DFT results

compound; symmetry; system; method; remark; result; expt.
Ag2HgGeS2Te2; Aem2; -; r²SCAN; -; "absorption edge at α = 10 μm⁻¹ 1.566 eV; 589 nm reflectivity 29.09 %; index of refraction n for 589 nm light 2.890; index of refraction n for 193 nm light 1.760; extinction coefficient κ (λ = 193 nm) 1.943"; -
C2H6Cl5SeTa; Cmc21; -; PET-OMat-S+D3(BJ) (machine-learned potential); -; volume per atom 17.3 Å3/atom; -
Ce2PtRh5B2; I4/mmm; -; PBEsol; -; "a-axis lattice constant 5.955 Å; lattice parameter c 8.386 Å; theoretical density 11.29 g cm⁻³; average nearest-neighbor distance 2.269 Å"; -
Ag2MgGeS2Se2; Fmm2; -; PBEsol; -; frequency of the lowest Γ-point optical mode (negative values denote imaginary frequencies) 37.32 cm-1; -
FeCoSi; P63/mmc; -; WC; doubtful: it includes the strain energy of another functional's geometry; E_f -0.41 eV/atom; -
La6HfSc2; C2/m; C2/m site ordering, fraction of unlike pairs = 67%; HSE06; -; calculated band gap 0.00 eV; -
Ti5Pt4Al; P4/mmm; -; r²SCAN; -; "theoretical density 11.05 g cm⁻³; average nearest-neighbor distance 2.722 Å; a-axis lattice constant 3.374 Å; lattice parameter c 13.82 Å; average distance from the Pt site to its 8 nearest neighbors 2.747 Å"; -
Ca4Ni4Si3Ge; R3; -; HSE06; -; average DOS within approximately ±0.4 eV of the Fermi level 0.247 states/eV per atom; -
CaYZn2Ga2; P-3m1; -; PBEsol; -; volume per atom 20.2 Å3/atom; -
SnS; Pmn21; -; r2SCAN+rVV10; doubtful: it relaxed to a cell whose proportions differ from the given one's by over 8%; volume per atom 26.4 Å3/atom; SnS (Pnma): volume 24.31 Å³/atom (diffraction)
SrCa2MoN4; Pmn21; at 8 GPa; PBEsol; -; average electron effective mass 1.28 m₀; -
AgCdGaTe2Se; Cc; biaxially strained by -1.5% in the (100) plane; HSE06; -; volume per atom 29.8 Å3/atom; -
La3Cu2Ga2; C2/m; -; HSE06; -; average DOS within approximately ±0.2 eV of the Fermi level 0.603 states/eV per atom; -
Rh5Ge; C2/m; at a pressure of 9 GPa; r²SCAN; -; volume per atom 13.4 Å3/atom; -
SrLaPt2P2; P-3m1; +2% biaxial strain in the (0001) plane; HSE06; -; calculated band gap 0.00 eV; -
YPd2Ge2; P4/nmm; -; r²SCAN; -; average DOS within approximately ±0.2 eV of the Fermi level 0.470 states/eV per atom; -
LuInO3; R3c; on the lattice of LuBiO3; optB88-vdW; -; average electron effective mass 0.26 m₀; -
Sn3P4; P-43m; -; revTPSS; -; average electron effective mass 0.30 m₀; -
YGeSi; Cmcm; -; HSE06; -; elastic-constant Debye temperature TD 393.3 K; -
D03 Mn3Si; -; -; MACE-MPA-0 (machine-learned potential); -; volume per atom 10.9 Å3/atom; volume 11.71 Å³/atom (diffraction)
RuCo2Pt5Ni2; P2/m; -; PBEsol; -; net magnetic moment μ 0.67 μB/atom; -
Ta4V3W; P4/mmm; -; PBEsol+DMFT; -; "maximum long-time d-shell magnetic moment in the paramagnetic phase 0.501 μ_B; largest instantaneous d-shell moment m_inst 1.920 μ_B; m*/m_band 1.269"; -
Hf2FeSi; Cmcm; -; r²SCAN; -; "average DOS within approximately ±0.2 eV of the Fermi level 0.409 states/eV per atom; spin polarization near the Fermi level 11.33 %; largest single-site spin moment (m_max) 1.218 μ_B"; -
S; Cmcm; at 6 GPa; r2SCAN+D3(BJ); -; average electron effective mass 0.45 m₀; -